{"compound": "CaSb(10-10) surface", "space_group": "P6_3/mmc", "system": "12.3 Å thick film", "method": "hybrid DFT (HSE06)", "calculated E_g [eV]": 0.0}
{"compound": "chalcopyrite ZnGeAs2", "system": "substitutional nickel on the germanium site, sublattice concentration 1/8", "method": "hybrid DFT (HSE06)", "calculated maximum bandgap in the neighbourhood of the Fermi energy [eV]": 0.468, "calculated energy gap between occupied and unoccupied states [eV]": 0.000, "experimental value": "undoped ZnGeAs2 (I-42d): band gap = 1.15 eV"}